DFT results

When C28H24N2O4S4 (P-1) is calculated with r²SCAN+rVV10, the computed VBM–CBM gap is 1.23 eV.
We ran WC on W (Im-3m) and found that its average volume per atom is 15.8 Å³/atom. When it is measured, the volume is 15.85 Å³/atom (diffraction).
When LiO2Br (P42/ncm) (+2.4% biaxial strain in the (001) plane) is calculated with DD-RSH-CAM, the computed smallest valence-to-conduction band gap at the same k-point is 5.160 eV.
When tetragonal Al₅PtRu₅Nb (I-4m2) is calculated with SevenNet-l3i5 (machine-learned potential), the lowest zone-centre optic mode frequency (negative when imaginary) is 73.64 1/cm.
We ran r²SCAN+rVV10 on tetragonal Zn₂CoMn (I4/mmm) (P = 3 GPa) and found that its average volume per atom is 12.3 Å³/atom.
We ran rev-vdW-DF2 on ZrSn3Se8 (P-3m1) (+2.25% shear strain between [11-20] and [0001]) and found that its energy relative to the unstrained structure is 0.352 meV per atom and its σ_shear is 0.206 GPa.
When monoclinic SnGe₂SeTe₂ (Cm) (uniaxially strained by -1.5% along [010]) is calculated with PBEsol, the energy relative to the unstrained structure is 1.316 meV per atom and the uniaxial tensile stress (negative in compression) is -1.018 GPa.
When trigonal Pd₂MoTi₃ (P-3m1) (P = 16 GPa) is calculated with PET-OMat-S (machine-learned potential), the average volume per atom is 14.5 Å³/atom.